crystal & symmetry & functional & remark & result & experiment \\
\hline
B2 HfCo & Pm-3m & HSE06+D3 & - & Hf spin moment 0.29 μB; Co spin moment 1.69 μB & - \\
BeSO$_4$ & I$\bar{4}$, No. 82 & optB86b-vdW & - & mean atomic volume 11.5 Å³ per atom & volume = 11.59 Å³/atom (diffraction) \\
Zr$_2$InC MAX phase & - & r2SCANh & - & compression modulus 130 GPa & bulk modulus = 127 GPa (211 MAX phase, hexagonal, powder, high-pressure XRD in DAC) \\
CeSn$_3$ & Pm$\bar{3}$m, No. 221 & r2SCAN meta-GGA & - & enthalpy of formation -0.54 eV per atom & formation enthalpy = -234.4 kJ/mol (powder, direct calorimetry) \\
Rh2Si & Pnma & r2SCAN+D3 & - & net magnetic moment μ 0.00 μ_B/atom & - \\
hexagonal La$_2$O$_3$ & - & revPBE & - & enthalpy of formation -3.25 eV per atom & formation enthalpy = -428.7 kcal/mol, or -3.718 eV/atom (hexagonal, 298.15 K) \\
La$_4$FeSb$_2$Se$_{10}$ & Pbcm, No. 57 & r2SCAN+rVV10 & - & mean atomic volume 25.2 Å³ per atom & volume = 25.19 Å³/atom (293 K, diffraction) \\
vacancy-ordered double perovskite Cs2TeBr6 & Fm-3m & BLYP & - & mean atomic volume 45.1 Å³ per atom & volume = 35.71 Å³/atom (diffraction) \\
marcasite-type RuP$_2$ & Pnnm, No. 58 & HSE06 hybrid DFT & - & calculated band gap 1.06 eV & optical gap = 0.8 eV (298 K) \\
Sm4GaSbS9 & Aea2 & RPBE & - & mean atomic volume 24.3 Å³ per atom & volume = 22.52 Å³/atom (293 K, diffraction) \\
CdI2-type VCl$_2$ & - & r2SCAN meta-GGA & - & V spin moment 2.45 μB & - \\
NaBH4 & P42/nmc & AM05 & in the model cell's axes, which needn't be the real crystal's & C$_{11}$ 34.8 GPa; C$_{12}$ 5.4 GPa; C$_{13}$ 10.8 GPa; C$_{33}$ 36.7 GPa; C$_{44}$ 9.2 GPa; C$_{66}$ 6.2 GPa & - \\
Ca$_2$InNbO$_6$ & P2$_1$/c, No. 14 & r2SCAN+rVV10 & - & enthalpy of formation -2.96 eV per atom & - \\
B1 NbC & - & SCAN & - & mean atomic volume 11.2 Å³ per atom & volume = 11.16 Å³/atom (diffraction) \\
perovskite RbCoF$_3$ & - & RPBE & of the electrons alone, at long wavelengths & refractive index n 1.70; birefringence Δn 0.000 & refractive index = 1.504 (powder, at 589 nm, grain immersion) \\
ε-Cu$_3$Sn & Cmcm, No. 63 & r2SCAN+rVV10, corrected for spin-orbit coupling & - & enthalpy of formation 0.01 eV per atom & Cu3Sn (ε): formation enthalpy = -33 kJ/mol (298 K) \\